Simulation summary

When WVO$_{4}$ in P2$_{1}$/c, no. 14 ((010) biaxial strain, ε = -1.6%) is calculated with PBE, the unit-cell parameter a is 5.480 Å, the length of lattice vector b is 4.818 Å, the c is 5.520 Å, the mass per unit volume is 7.610 g/cm³, the nearest-neighbor distance averaged over all atoms is 1.969 Å and the minimum first-shell distance around W is 1.956 Å.
When SrAl2Si2 in P-3m1 (-1.5% biaxial strain in the (0001) plane) is calculated with PBE, the unit-cell parameter a is 4.144 Å, the c is 7.497 Å, the mass per unit volume is 2.946 g/cm³, the nearest-neighbor distance averaged over all atoms is 2.640 Å, the minimum first-shell distance around Sr is 3.165 Å and the largest Sr–ligand distance in the first coordination shell is 3.165 Å. Experimentally, unstrained SrAl2Si2 (trigonal CaAl2Si2-type, P-3m1) has a = 4.19, c = 7.429 Å (powder XRD).
When CsBa$_{2}$AsCl$_{2}$ in P$\bar{6}$m2, no. 187 is calculated with PBE, the unit-cell parameter a is 4.663 Å, the c is 12.63 Å, the mass per unit volume is 3.862 g/cm³, the nearest-neighbor distance averaged over all atoms is 3.382 Å, the minimum first-shell distance around Cs is 3.505 Å and the largest Cs–ligand distance in the first coordination shell is 3.505 Å.
When NaMnSb in P4/nmm (+2% uniaxial strain along [110]) is calculated with PBEsol, the unit-cell parameter a is 4.350 Å, the c is 7.364 Å, the mass per unit volume is 4.761 g/cm³, the nearest-neighbor distance averaged over all atoms is 2.857 Å, the minimum first-shell distance around Sb is 2.691 Å and the largest Sb–ligand distance in the first coordination shell is 2.691 Å. In experiments on unstrained NaMnSb (Cu2Sb type, P4/nmm), a = 4.478, c = 7.557 Å and the density is 4.39 g/cm³ (measured density).
We ran PBE on ZrO2 in P42/nmc (at 2 GPa) and found that its unit-cell parameter a is 3.612 Å, its c is 5.247 Å, its mass per unit volume is 5.978 g/cm³, its nearest-neighbor distance averaged over all atoms is 2.079 Å, its minimum first-shell distance around O is 2.079 Å and its largest O–ligand distance in the first coordination shell is 2.079 Å. In experiments on ZrO2 (tetragonal, P42/nmc) at ambient pressure, a = 5.11 Å (face-centred fluorite-type cell) and the density is 6.1 g/cm³.
We ran PBE on alpha-Fe and found that its unit-cell parameter a is 2.836 Å, its mass per unit volume is 8.134 g/cm³, its nearest-neighbor distance averaged over all atoms is 2.456 Å, its minimum first-shell distance around Fe is 2.456 Å and its largest Fe–ligand distance in the first coordination shell is 2.456 Å. When it is measured, a = 2.87 Å (α) and the density is 7.86 g/cm³ (α (bcc)).
We ran PBE on Ag$_{2}$CuSn in Pm, no. 6 (under uniaxial strain of +2.4% in the [010] direction) and found that its unit-cell parameter a is 5.119 Å, its length of lattice vector b is 4.782 Å, its c is 5.884 Å, its mass per unit volume is 9.177 g/cm³, its nearest-neighbor distance averaged over all atoms is 2.844 Å and its minimum first-shell distance around Ag is 2.812 Å.
When NiPt$_{2}$ in Fm$\bar{3}$m, no. 225 is calculated with LDA, the unit-cell parameter a is 5.624 Å, the mass per unit volume is 16.76 g/cm³ and the nearest-neighbor distance averaged over all atoms is 2.435 Å.